Calculated properties

Formula  Space group  Case  measured  Method  Remark  Result
monoclinic Ag2SnSe3  Cc  -  Ag2SnSe3 (phase not stated): band gap = 0.81 eV (293 K, photoelectric gap, photoconductivity)  HSE06  -  computed band gap 1.14 eV
rhombohedral RuIr2Zn9  R-3m  (02-21) surface plane  -  r2SCAN  -  surface energy 1.32 J/m²
orthorhombic GaCrO4  Cmcm  -  -  HSE06  -  magnetic moment 0.00 μB per atom
tetragonal Ti4Ge4BiSb3  P4/nmm  -  -  r2SCAN  -  bulk modulus 104 GPa
Sc2Zr3MoN6  C2/m  -  -  PBEsol  -  density 6.72 g/cm³; energy above competing phases 29 meV/atom; states at Fermi level 0.28 per eV per atom
manganostibite (Mn7SbO8(AsO4))  -  -  density = 5.14 g/cm³ (manganostibite, single crystal, X-ray density for ideal formula, X-ray diffraction)  r2SCAN+U  -  density 5.01 g/cm³; energy above competing phases -14 meV/atom
rhombohedral ScHf2TaC4  R-3m  (01-18) surface plane  -  r2SCAN  -  surface energy 1.72 J/m²
LaDyO2Cl2  P21/m  -  -  r2SCAN+rVV10  4f moments left out  magnetic moment 0.00 μB per atom
trigonal CuIr2O6  P321  (11-20) surface plane  -  r2SCAN  -  surface energy 1.57 J/m²
BiInSe3  R3m  -  -  HSE06  -  volume 29.3 Å³ per atom
double perovskite Ba2LuNbO6  -  neutral oxygen vacancy  -  LDA  -  change of the net moment by a vacancy 1.04 μB
orthorhombic Y2BeTe4  Pnma  -  -  r2SCAN+rVV10  -  formation energy -1.28 eV per atom
orthorhombic Sr2CdAs2  Cmc2_1  -  -  r2SCAN+rVV10  -  shear modulus 28 GPa; Young's modulus 69 GPa
orthorhombic antimony selenobromide (SbSeBr)  Pnma  (201) surface plane  -  r2SCAN+D4  -  surface energy 0.19 J/m²
monoclinic Y2MgNiO6  P2_1/c  -  -  r2SCAN+U  -  magnetic moment 0.00 μB per atom
tetragonal ordered Hg0.5Cd0.5Te  I-42d  (100) surface plane  -  r2SCAN+rVV10  -  surface energy 0.33 J/m²
orthorhombic cadmium silicon phosphide (CdSiP2)  Pna2_1  -  -  the study of doping limits (r2SCAN, against HSE06's band edges)  -  p-type doping limit above the valence-band top 0.00 eV; n-type doping limit below the conduction-band bottom 0.18 eV; higher doping limit 0.18 eV
monoclinic Cs2CuNbTe4  C2  -  -  r2SCAN  -  shear modulus 6 GPa; Young's modulus 15 GPa
tetragonal CuHg2GaS4  I-42m  -  -  r2SCAN  -  magnetic moment 0.00 μB per atom
orthorhombic TlTi11Ge11TaO48  Amm2  -  -  r2SCAN  -  formation energy -2.47 eV per atom
orthorhombic CsSc3O5  Pmmm  -  -  r2SCAN  -  magnetic moment 0.00 μB per atom
zinc aluminate spinel  -  -  density = 4.607 g/cm³ (spinel, calculated from cell)  HSE06  -  computed least direct gap 5.99 eV; density 4.62 g/cm³; energy above competing phases -70 meV/atom
orthorhombic ZnGa2SiN4  Pmn2_1  -  -  HSE06  -  formation energy -0.72 eV per atom
orthorhombic YOsAl2  Cmcm  -  -  r2SCAN  -  formation energy -0.53 eV per atom
PaZrC2  R-3m  neutral C vacancy, C-rich  -  r2SCAN  -  formation energy 1.71 eV
tetragonal Cu2CdSnTe4  I-42m  -  -  r2SCAN+rVV10  -  computed band gap 0.17 eV
rhombohedral ScRhZrRuTe2  R3m  -  -  PBEsol  -  shear modulus 58 GPa; Young's modulus 153 GPa
hexagonal Ti5MoGa3  P6_3/mcm  -  -  r2SCAN  -  volume 15.8 Å³ per atom
rhombohedral TiMo3C4  R3m  -  -  r2SCAN  -  shear modulus 233 GPa; Young's modulus 567 GPa
tetragonal Cr2RhO6  P4_2/mnm  -  -  r2SCAN  -  density 5.74 g/cm³; energy above competing phases 0 meV/atom; cohesive energy 5.05 eV/atom; states at Fermi level 0.14 per eV per atom
Sr8Zn4Ta3SbO20F4  P-1  -  -  a hybrid's calculation of manganese's light (HSE06 ΔSCF on r2SCAN+U's structure, scaled to measurement)  -  energy of Mn²⁺'s emission 1.44 eV
monoclinic ZnSnF4  C2/c  -  -  r2SCAN  -  volume 13.3 Å³ per atom